First-principles data

When ScFeH3 (space group Pm-3m) is calculated with DFT (r2SCAN), the net moment is 0.00 μB/atom.
When TlCrCl3 (space group Imma) is calculated with r2SCAN+rVV10, the net moment is 0.80 μB/atom.
When intermetallic ZrFeNi4 (space group F-43m) is calculated with DFT (r2SCAN), the net moment is 0.69 μB/atom.
We ran r2SCAN+rVV10 on LiTl3Br6 (space group Fm-3m) and found that its net moment is 0.00 μB/atom.
When MnCoSi4 (space group Pmmm) is calculated with DFT (r2SCAN), the net moment is 0.00 μB/atom.
We ran r2SCAN+U on BaGdFe2O5 (barium gadolinium iron oxide) (space group Pmma) and found that its net moment is 0.00 μB/atom.
We ran HSEsol on KAg2NbS4 (potassium silver niobium sulfide) (space group I-42m) and found that its net moment is 0.00 μB/atom.
When Na2MnBr4 (sodium manganese bromide) (space group Cmmm) is calculated with r2SCAN+U+rVV10, the net moment is 0.00 μB/atom.
When Y2PtTe3 (space group P3m1) is calculated with DFT (PBE), the net moment is 0.00 μB/atom.
When intermetallic MoBe (space group Cmcm) is calculated with DFT (r2SCAN), the net moment is 0.00 μB/atom.
When KTcCuH9 (potassium technetium copper hydride) (space group Amm2) is calculated with DFT (PBE), the net moment is 0.00 μB/atom.
We ran DFT (r2SCAN) on YNi2B2C (space group I4/mmm) and found that its net moment is 0.00 μB/atom.
We ran DFT (r2SCAN) on Ba2MnAs2 (space group Ibam) and found that its net moment is 0.00 μB/atom.
We ran DFT (r2SCAN) on CsRb2YF6 (space group P-31c) and found that its net moment is 0.00 μB/atom.
When LiFe2RuO6 (lithium iron ruthenium oxide) (space group R3) is calculated with r2SCAN+rVV10, the net moment is 0.30 μB/atom.
When CsBiCl6 (cesium bismuth chloride) (space group F-43m) is calculated with HSEsol, the net moment is 0.00 μB/atom.
When Ta3C2N (space group P63/mmc) is calculated with DFT (r2SCAN), the net moment is 0.00 μB/atom.
We ran HSE06+D3 on PtSeBr (space group C2/m) and found that its net moment is 0.00 μB/atom.
We ran r2SCAN+rVV10 on Li3SbO4 (space group P2/c) and found that its net moment is 0.00 μB/atom.
We ran DFT (r2SCAN) on PbSe (space group I4/m) and found that its net moment is 0.00 μB/atom.
When CsNiCl3 (cesium nickel chloride) (space group Pm-3m) is calculated with r2SCAN+U, the net moment is 0.00 μB/atom.
We ran DFT (r2SCAN) on intermetallic Mn2CoGa (space group P4122) and found that its net moment is 0.00 μB/atom. In the lab, Mn2CoGa (F-43m) shows a saturation moment per atom of 0.5125 μB (polycrystal, 5 K, SQUID VSM magnetisation).
When tetragonal BiOI is calculated with optB86b-vdW, the net moment is 0.00 μB/atom.
When FeOF (space group Pmn21) is calculated with hybrid DFT (HSE06), the net moment is 0.00 μB/atom.
We ran DFT (r2SCAN) on Th2MnAs2O2 (space group P-4m2) and found that its net moment is 0.00 μB/atom.
When NiRhF7 (nickel rhodium fluoride) (space group Imma) is calculated with r2SCAN+U, the net moment is 0.00 μB/atom.
When Na2W2O7 (sodium tungsten oxide) (space group I4/mmm) is calculated with DFT (r2SCAN), the net moment is 0.00 μB/atom.
When MnAlF5 (manganese aluminum fluoride) (space group Cmcm) is calculated with r2SCAN+rVV10, the net moment is 0.00 μB/atom.
We ran DFT (PBE) on half-Heusler HfIrSb (space group F-43m) and found that its net moment is 0.00 μB/atom.
We ran r2SCAN+rVV10 on CsAgZnS2 (cesium silver zinc sulfide) (space group Cmme) and found that its net moment is 0.00 μB/atom.
We ran DFT (r2SCAN) on NaScS2 (space group I41/amd) and found that its net moment is 0.00 μB/atom.
When Rb2MnVCl6 (rubidium manganese vanadium chloride) (space group Fm-3m) is calculated with DFT (PBE), the net moment is 0.20 μB/atom.